Computed values

Cd2Ge2Sb3P in C2; r2SCAN+rVV10; volume: 28.6 Å³/atom
TaInO4 in Cmcm, orthorhombic; r²SCAN; volume: 14.8 Å³/atom [experimental value: TaInO4 (P2/c): volume = 11.98 Å³/atom (diffraction)]
VTaI6 in R3, rhombohedral; r²SCAN; volume: 39.1 Å³/atom
PtTcHf2 in Fm-3m, cubic; r²SCAN; volume: 17.6 Å³/atom
HfSmF7 in P2_1, monoclinic; r2SCAN+rVV10; volume: 15.6 Å³/atom
Mg2RhIn5 in Cmcm; r²SCAN; volume: 22.0 Å³/atom
CdAg2SiTe4 in I-4, tetragonal; r2SCAN+rVV10; volume: 31.0 Å³/atom
Cu4ScP2 in P4_2/mnm, tetragonal; r²SCAN; volume: 13.2 Å³/atom